Benchmark for EuZn2As2 (P-3m1)

Lattice constant c
- calculated, GGA-PBEsol: 6.9 Å
- calculated, GGA-PBE: 7.039 Å
- measured: 7.181 Å (trigonal CaAl2Si2-type, powder XRD)

Band gap
- calculated, r²SCAN: 0.00 eV
- calculated, PBE+D3(BJ)+U: 0.00 eV
- calculated, GGA-PBE: 0.00 eV
- calculated, GGA-PBEsol: 0.00 eV
- calculated, HSE: 0.54 eV
- calculated, r²SCAN+rVV10: 0.00 eV
- measured: 1.12 eV (roughly, a direct gap, at 300 K, by infrared reflectivity and transmission, on a single crystal)
- measured: 1.12 eV (single crystal, 300 K, absorption edge in infrared reflectivity and transmission)

Lattice constant a
- calculated, GGA-PBEsol: 4.17 Å
- calculated, GGA-PBE: 4.252 Å
- measured: 4.213 Å (trigonal, 300 K, powder XRD)
- measured: 4.209 Å (trigonal layered, single crystal, single-crystal X-ray diffraction)
- measured: 4.211 Å (trigonal CaAl2Si2-type, powder XRD)

Net moment
- calculated, GGA-PBE: 1.395 μB/atom
- calculated, r²SCAN: 1.398 μB/atom
- calculated, PBE+D3(BJ)+U: 1.399 μB/atom
- calculated, GGA-PBEsol: 1.395 μB/atom
- measured: 1.4 μB (saturation moment per atom, trigonal, single crystal, 2 K, VSM magnetization)